- CoPdF4 (space group Cmmm), +0.5% biaxial strain in the (001) plane: DFT (PBE) longest distance from F to its first shell of neighbours 2.230 Å, strain normal to the (001) plane 0.110 %
- zincblende silicon carbide: SevenNet-l3i5 (machine-learned potential) Vickers hardness (empirical estimate) 18.85 GPa, longitudinal speed of sound in a polycrystal 10.70 km/s, transverse speed of sound in a polycrystal 6.277 km/s, elastic Debye temperature 945.9 K; vs measured: Knoop hardness = 2540 kgf/mm² (beta, CVD, 500 g load), longitudinal speed of sound = 11.2 km/s (cubic), Debye temperature = 1200 K (3C, 300 K); SiC (phase not stated): transverse speed of sound = 7.485 km/s (ceramic)
- PZT 50/50 (Pb2ZrTiO6) (space group Pmm2, orthorhombic): r2SCAN meta-GGA (remark: doubtful: it includes the strain energy of another functional's geometry) energy of formation -2.66 eV/atom
- NaBr2Cl (space group P4/mmm): DFT (PBEsol) hole mass (harmonic mean over directions) 1.605 m_e
- WRu3O8 (space group Cmmm, orthorhombic): DFT (PBE) density of states within about 0.4 eV of the Fermi level 0.512 states/eV per atom
- MnFeCo3Ni3 (space group P-4m2, tetragonal), biaxially strained by +1.2% in the (001) plane: DFT (PBEsol) theoretical band gap 0.00 eV
- HfVS4, atomically thin sheet: DFT-LDA density of states within about 0.2 eV of the Fermi level 0.572 states/eV per atom, spin polarisation near the Fermi level 48.90 %, largest spin moment on one atom 0.691 μB
- AuBe5-type ZrNi5 (space group F-43m), -0.8% biaxial strain in the (111) plane: EAM (force field) energy relative to the unstrained cell 1.275 meV/atom, mean in-plane stress, positive in tension -2.202 GPa
- Hf2TiVN4 (space group P4mm): r2SCAN meta-GGA lattice constant a 3.097 Å, lattice constant c 8.778 Å, density 10.10 g/cm³, mean distance to the nearest neighbour 2.078 Å, shortest distance from Ti to its first shell of neighbours 1.982 Å, longest distance from Ti to its first shell of neighbours 2.349 Å
- B4SbAs2P (space group P-42m, tetragonal): GFN1-xTB (tight binding) bulk modulus 146 GPa
- layered perovskite strontium orthotitanate, biaxially strained by +0.75% in the (100) plane: r2SCAN meta-GGA energy relative to the unstrained cell 1.389 meV/atom, mean in-plane stress, positive in tension 2.144 GPa
- cobalt ferrite (CoFe2O4) (space group Fd-3m, cubic), biaxially strained by +1.5% in the (001) plane: DFT (PBEsol) volume 9.3 Å³/atom
- NbSi4C5 (space group P3m1, trigonal): PET-OMAD-S (machine-learned potential) volume 11.1 Å³/atom
- indium arsenide (InAs) (space group P63/mmc, hexagonal): PET-OMat-S (machine-learned potential) shear modulus (Hill average) 10.08 GPa, Young's modulus (Hill average) 28.51 GPa, energy relative to the wurtzite structure 231.7 meV/atom; vs measured: InAs (F-43m): shear modulus = 28 GPa, Young's modulus = 74 GPa
- Zn2SnGeO6 (space group R3): DFT-LDA (remark: doubtful: it includes the strain energy of another functional's geometry) energy of formation -1.86 eV/atom
- HfCoNiSi2 (space group I-4m2, tetragonal), biaxially strained by +1.5% in the (100) plane: PET-OMat-S (machine-learned potential) volume 13.6 Å³/atom
- manganese telluride (MnTe) (space group P63/mmc, hexagonal), +2.25% shear deformation between [0001] and [1-100]: rSCAN largest spin moment on one atom 4.013 μB; vs measured: unstrained MnTe (NiAs type, P63/mmc): ordered moment = 5 μB (for Mn)
- hafnium(IV) nitride (Hf3N4) (space group Fd-3m, cubic): DFT (PBEsol) (remark: doubtful) mean electronic relative permittivity 9.433, long-wavelength refractive index (mean over directions) 3.071
- Ga5AlBi6 (space group P3m1, trigonal): PET-OMAD-S (machine-learned potential) volume 31.7 Å³/atom
- Pd6MoSi6 (space group P6/mmm, hexagonal): PET-OMat-S (machine-learned potential) (remark: without LO-TO splitting) top optical phonon 446 cm-1
- Fe2WMoO8 (space group P2, monoclinic), biaxially strained by -1.6% in the (010) plane: DFT (PBE) net moment 0.67 μB/atom
- cubic hafnium oxide: WC volume 10.7 Å³/atom; vs measured: volume = 11.15 Å³/atom (diffraction)
- BiInH6 (space group P4/mmm, tetragonal), P4/mmm-type order, 33% pairs of dissimilar atoms: r2SCAN meta-GGA (remark: doubtful) density of states within about 0.4 eV of the Fermi level 0.090 states/eV per atom
- Na3WN3 (space group Cc, monoclinic), biaxially strained by +1.5% in the (010) plane: DFT (PBE) lattice constant a 14.05 Å, lattice constant b 10.96 Å, lattice constant c 6.528 Å, density 4.380 g/cm³, mean distance to the nearest neighbour 2.109 Å, shortest distance from Na to its first shell of neighbours 2.367 Å; vs measured: Na3WN3 (Cc): a = 13.81, b = 10.983, c = 6.395 Å (diffraction, on the paper's own axes)